La2Pd2GaAs (lanthanum palladium gallium arsenide) (Imm2, no. 44) by SevenNet-0 (machine-learned potential) (remark: without LO-TO splitting) => highest phonon wavenumber at q = 0 (without LO–TO splitting) 192 cm⁻¹
GaBNP (P-6m2, no. 187), under biaxial strain of -1% in the (0001) plane by LDA (remark: without LO-TO splitting) => highest phonon wavenumber at q = 0 (without LO–TO splitting) 1025 cm⁻¹
cubic WSrO3 by r²SCAN => VRH Poisson's ratio 0.326, longitudinal wave velocity of the polycrystalline aggregate 6.223 km s⁻¹, S-wave velocity of the polycrystalline material 3.165 km s⁻¹, θ_D from elastic constants 452.5 K
ordered Mg0.5Zn0.5SnO3 (R3, no. 146), under biaxial strain of +0.75% in the (0001) plane by PBE0@PBE => calculated energy gap 4.44 eV
BaSrTi2O6 (Amm2), +1% uniaxial strain along [100] by rev-vdW-DF2 => calculated minimum direct energy gap 2.282 eV [experiment: BaSrTi2O6 (alloy, Pm-3m): smallest direct gap = 3.96 eV (film, optical transmittance)]
hexagonal diamond silicon (P6_3/mmc, no. 194), uniaxially strained by -1% along [1-100] by GW (G0W0@PBE) => calculated minimum direct energy gap 1.642 eV [experiment: unstrained Si (diamond, Fd-3m): smallest direct gap = 3.4 eV (approximate)]
zinc orthostannate (Pbam, no. 55), under biaxial strain of +0.5% in the (001) plane by HSE06@PBE => calculated energy gap 2.97 eV
α-lithium oxide by MACE-MPA-0+D3(BJ) (machine-learned potential) => average volume per atom 8.0 Å^3/atom [experiment: volume = 8.22 Å³/atom (diffraction)]